Simulation summary

Task: estimate the PBEsol result for SrHgC2O6 (R-3).
Answer: C13 62.67 GPa, C33 75.05 GPa, C44 19.53 GPa, Poisson's ratio νH in the Hill approximation 0.411, polycrystalline longitudinal sound velocity 4.351 km s⁻¹ and polycrystalline transverse sound velocity 1.688 km s⁻¹

Q: What does PBEsol give for Cd2Hg3Zn3Se8 (P3m1)?
A: The B0 is 54 GPa.

Q: What does PET-OMAD-S (machine-learned potential) give for chromium boride (CrB4) (Immm) ((001)-plane biaxial strain: +0.8%) (remark: without LO-TO splitting)?
A: The highest phonon wavenumber at q = 0 (without LO–TO splitting) is 926 cm⁻¹.

Task: estimate the HISS result for SrTiF6 (R-3m).
Answer: calculated minimum direct band gap 7.710 eV

Task: estimate the r²SCAN result for MgZn3Te4 (Pm).
Answer: E_f -0.67 eV/atom

Task: estimate the PBEsol result for Na3InI3Cl3 (P1).
Answer: E_f -1.33 eV/atom

Q: What does mTASK give for InAl2P2Bi (I-4m2) (using the InAl2P2Sb cell parameters)?
A: The calculated minimum direct band gap is 1.990 eV.

Q: What does SevenNet-0 (machine-learned potential) give for LaRh2AsP (I4mm) (remark: doubtful: it relaxed to a cell whose proportions differ from the given one's by over 8%)?
A: The volume per atom is 18.3 Å³ per atom.

Q: What does SevenNet-0 (machine-learned potential) give for lutetium rhodium fluoride (LuRhF6) (R-3)?
A: The lowest zone-centre optic mode frequency (negative when imaginary) is 99.89 cm⁻¹.

Task: estimate the HSE06 result for fct CoPt (remark: doubtful: the cell isn't fully relaxed).
Answer: DOS near EF (about ±0.2 eV) 0.591 states/eV per atom, electron spin polarization in an energy window around EF -71.40 % and highest spin magnetic moment among all atomic sites 2.381 μ_B
As measured, it has an ordered moment of 1.7 μB (for Co, on a powder).

Q: What does HSE06 give for nickel zirconium oxide (NiZrO3) (R-3)?
A: The calculated bandgap energy is 4.74 eV.

Task: estimate the MACE-MPA-0+D3(BJ) (machine-learned potential) result for B3 BeTe (under +2.25% shear between [110] and [001]).
Answer: strain energy 1.888 meV/atom and shear stress component 1.203 GPa

Task: estimate the r²SCAN+rVV10 result for cubic NiO (remark: not the ground state).
Answer: volume per atom 9.1 Å³ per atom
In the lab, NiO (Fm-3m) shows a volume of 9.12 Å³/atom (diffraction).

Q: What does r²SCAN+D4 give for K6Au2IBr3 (C2)?
A: The calculated minimum direct band gap is 3.753 eV.

Task: estimate the HISS result for CaZnGa2Al (I-4m2) (+3% biaxial strain in the (001) plane).
Answer: volume per atom 20.3 Å³ per atom

Task: estimate the PBEsol result for magnesium zinc sulfide (Mg2Zn3S5) (R3m) (under +3.38% shear between [1-100] and [11-20]).
Answer: strain energy 1.948 meV/atom and shear stress component 0.900 GPa

Task: estimate the HSE06 result for AuLiCuPSe4 (I-4) (uniaxially strained by +1% along [001]).
Answer: unit-cell edge length a 5.736 Å, unit-cell parameter c 10.92 Å, mass density 5.679 g/cm3, mean nearest-neighbour distance 2.344 Å, shortest Cu–neighbor distance in the first coordination shell 2.427 Å and distance from Cu to its farthest first-shell neighbor 2.427 Å

Task: estimate the r²SCAN+rVV10 result for Ir2AsPO8 (Imm2) (remark: doubtful: it includes the strain energy of another functional's geometry).
Answer: E_f -1.22 eV/atom

Task: estimate the r²SCAN result for HfZr2Co6Sn3 intermetallic (Immm).
Answer: E_f -0.41 eV/atom

Q: What does HSE06 give for Al5N2PAs2 (Cm)?
A: The calculated bandgap energy is 1.39 eV.

Task: estimate the PBEsol result for Cs2GeCl5I (I4mm) ((110) plane strained biaxially by +1.5%, remaining dimensions unchanged) (remark: doubtful).
Answer: mean clamped-ion dielectric constant 3.307 and polarization-averaged long-wavelength refractive index 1.819

Task: estimate the PET-OMat-S (machine-learned potential) result for copper scandium aluminum sulfide (Cu2ScAlS4) (I-42m) (remark: without LO-TO splitting).
Answer: highest phonon wavenumber at q = 0 (without LO–TO splitting) 412 cm⁻¹

Task: estimate the r²SCAN result for HfTaZn intermetallic (Fmmm).
Answer: EPC constant λ 0.611 and mean free path le of conduction electrons at 300 K 2.896 nm

Task: estimate the r²SCAN result for Ga4SiO8 (C2/m) ((001) plane strained biaxially by +4.5%, remaining dimensions unchanged).
Answer: calculated minimum direct band gap 2.590 eV